| formula | symmetry | case | functional | remark | result | measured |
|---|---|---|---|---|---|---|
| Ir3Pt4Cu | P4/mmm | - | HSE03 | - | electronic density of states near the Fermi level (within about 0.2 eV) 0.947 states/eV per atom | - |
| FeAu | R3̄m, #166 | - | r2SCAN+SOC | - | electronic density of states near the Fermi level (within about 0.2 eV) 0.811 states/eV per atom; maximum local spin moment 3.125 μB; largest magnitude of the atomic orbital moment μL 0.074 μB; total-energy difference E − E_P4/mmm 113.7 meV atom⁻¹ | FeAu (P4/mmm): ordered moment 2.5 μB (film, for Fe) |
| Ti₃Mo₄ | I4/mmm, #139 | (001) in-plane biaxial strain of -1.6% | MS-PBEl | - | electronic density of states near the Fermi level (within about 0.2 eV) 0.996 states/eV per atom | - |
| EuMgSb | I4/mmm, #139 | - | PBEsol | - | electronic density of states near the Fermi level (within about 0.2 eV) 2.001 states/eV per atom; spin polarisation in the vicinity of the Fermi level 88.56 %; maximum local spin moment 6.563 μB | - |
| ordered Hf₀.₅Ti₂.₅Sn₂ | P4/m, #83 | - | WC | - | electronic density of states near the Fermi level (within about 0.2 eV) 0.926 states/eV per atom | - |
| Ir₃Au | P4/mmm, #123 | - | LDA | - | electronic density of states near the Fermi level (within about 0.2 eV) 0.803 states/eV per atom; avg. Fermi velocity vF 5.249 10⁵ m/s | - |
| Pd₃Cu₃Au₂ | Cmmm, #65 | (001) in-plane biaxial strain of -1% | r2SCAN | - | electronic density of states near the Fermi level (within about 0.2 eV) 0.394 states/eV per atom; energy relative to the unstrained structure 1.362 meV atom⁻¹; mean in-plane stress (negative in compression) -1.615 GPa | - |
| Fe3Pt | Pm-3n | spins parallel | LDA | - | electronic density of states near the Fermi level (within about 0.2 eV) 1.094 states/eV per atom; spin polarisation in the vicinity of the Fermi level -39.80 %; maximum local spin moment 2.591 μB | Fe3Pt (ordered fcc, Pm-3m): ordered moment 2.7 μB (for Fe) |
| BSe | Fm-3m | - | HSE06 | - | electronic density of states near the Fermi level (within about 0.2 eV) 0.221 states/eV per atom; avg. Fermi velocity vF 17.08 10⁵ m/s | - |
| MnNi6Zn | P-6m2 | -3.6% uniaxial strain along [1-100] | PBEsol | - | electronic density of states near the Fermi level (within about 0.2 eV) 1.075 states/eV per atom; spin polarisation in the vicinity of the Fermi level -27.60 %; maximum local spin moment 2.989 μB; axial stress under uniaxial loading (tensile positive) -8.643 GPa | - |
| ZrPtAl | P6̄2m, #189 | - | r2SCAN | doubtful: it relaxed to a cell whose proportions differ from the given one's by over 8% | electronic density of states near the Fermi level (within about 0.2 eV) 0.606 states/eV per atom | - |
| Cr₃Fe₂Ni₂ | Imm2, #44 | under an applied pressure of 15 GPa | PBEsol | doubtful | electronic density of states near the Fermi level (within about 0.2 eV) 1.164 states/eV per atom; spin polarisation in the vicinity of the Fermi level 7.41 %; maximum local spin moment 1.382 μB | - |
| Ti₂Mo₂C₃N | R3̄m, #166 | constrained to the Ti₂Cr₂C₃N lattice | WC | - | electronic density of states near the Fermi level (within about 0.2 eV) 0.294 states/eV per atom | - |
| ErRu₂GaC | Cmcm, #63 | - | PBEsol | - | electronic density of states near the Fermi level (within about 0.2 eV) 1.966 states/eV per atom; spin polarisation in the vicinity of the Fermi level -61.13 %; maximum local spin moment 2.578 μB | - |
| PtAu₂AgIn₂ | R3m, #160 | under an applied pressure of 4.5 GPa | PBEsol | - | electronic density of states near the Fermi level (within about 0.2 eV) 0.379 states/eV per atom | - |
| Pt₃AgCu₄ | Pmm2, #25 | uniaxial strain ε = -2% along [010] | optB88-vdW | - | electronic density of states near the Fermi level (within about 0.2 eV) 0.469 states/eV per atom | - |
| TaCu₂ | Immm, #71 | - | AM05 | - | electronic density of states near the Fermi level (within about 0.2 eV) 0.372 states/eV per atom; avg. Fermi velocity vF 4.738 10⁵ m/s | - |
| BaSrRu₂O₆ | Imm2, #44 | +1.5% [001] uniaxial strain, lateral dimensions fixed | PBEsol | - | electronic density of states near the Fermi level (within about 0.2 eV) 0.492 states/eV per atom; spin polarisation in the vicinity of the Fermi level -10.59 %; maximum local spin moment 1.192 μB; energy relative to the unstrained structure 2.345 meV atom⁻¹; axial stress under uniaxial loading (tensile positive) 4.226 GPa | - |
| MnAl2Ge | Cmcm | -3% biaxial strain in the (010) plane | PBEsol | - | electronic density of states near the Fermi level (within about 0.2 eV) 0.396 states/eV per atom; spin polarisation in the vicinity of the Fermi level -22.38 %; maximum local spin moment 0.774 μB; energy relative to the unstrained structure 17.36 meV atom⁻¹; mean in-plane stress (negative in compression) -6.617 GPa | - |
| ZnY2Pd3 | P4/mmm | +2% biaxial strain in the (001) plane | HSE06 | doubtful: the k-mesh, or the interpolation on it, may be too coarse | electronic density of states near the Fermi level (within about 0.2 eV) 0.503 states/eV per atom; energy relative to the unstrained structure 6.598 meV atom⁻¹; mean in-plane stress (negative in compression) 2.188 GPa | - |
| IrB (iridium monoboride) | P6̄m2, #187 | - | PBEsol+SOC | - | electronic density of states near the Fermi level (within about 0.2 eV) 0.392 states/eV per atom | - |
| LuV2 | P6/mmm | on the lattice of UV2 | PBEsol | doubtful | electronic density of states near the Fermi level (within about 0.2 eV) 1.828 states/eV per atom | - |
| InYGa | P-62m | - | r2SCAN | - | electronic density of states near the Fermi level (within about 0.2 eV) 0.599 states/eV per atom | - |
| Hf₂W | C2/m, #12 | - | LDA | - | electronic density of states near the Fermi level (within about 0.2 eV) 0.930 states/eV per atom | - |
| PuOs₂Ge₂ | I4/mmm, #139 | - | optB86b-vdW | - | electronic density of states near the Fermi level (within about 0.2 eV) 1.807 states/eV per atom; spin polarisation in the vicinity of the Fermi level 69.47 %; maximum local spin moment 5.048 μB | - |
| Ag₇Al | Fm3̄m, #225 | - | r2SCAN+SOC | - | electronic density of states near the Fermi level (within about 0.2 eV) 0.191 states/eV per atom | - |
| FeCl₂ (ferrous chloride) | R3̄m, #166 | - | LDA | - | electronic density of states near the Fermi level (within about 0.2 eV) 0.828 states/eV per atom; avg. Fermi velocity vF 1.385 10⁵ m/s; spin polarisation in the vicinity of the Fermi level -100 %; maximum local spin moment 3.388 μB | ordered moment 4.4 μB (hexagonal, for Fe, neutron diffraction) |
| δ-Ni₅Ga₃ | - | - | HSE06 | - | electronic density of states near the Fermi level (within about 0.2 eV) 0.331 states/eV per atom | - |
| L12 ScIr₃ | Pm3̄m, #221 | - | PBEsol | - | electronic density of states near the Fermi level (within about 0.2 eV) 1.016 states/eV per atom; avg. Fermi velocity vF 4.058 10⁵ m/s; polycrystalline shear modulus in the Voigt-Reuss-Hill approximation 128.9 GPa; aggregate Young's modulus Y (VRH) 334.0 GPa; elastic tensor component C11 372.3 GPa; elastic tensor component C12 222.8 GPa | - |
| V | Im-3m | -1% biaxial strain in the (111) plane | LDA | - | electronic density of states near the Fermi level (within about 0.2 eV) 1.804 states/eV per atom; avg. Fermi velocity vF 3.935 10⁵ m/s; energy relative to the unstrained structure 0.377 meV atom⁻¹; mean in-plane stress (negative in compression) -0.739 GPa | - |
| Au₃Cd₄ | Immm, #71 | - | r2SCAN | - | electronic density of states near the Fermi level (within about 0.2 eV) 0.265 states/eV per atom | - |
| Zr₂Hf₂Ge₃ | C2/m, #12 | constrained to the Zr₂Ti₂Ge₃ lattice | r2SCAN | - | electronic density of states near the Fermi level (within about 0.2 eV) 0.454 states/eV per atom | - |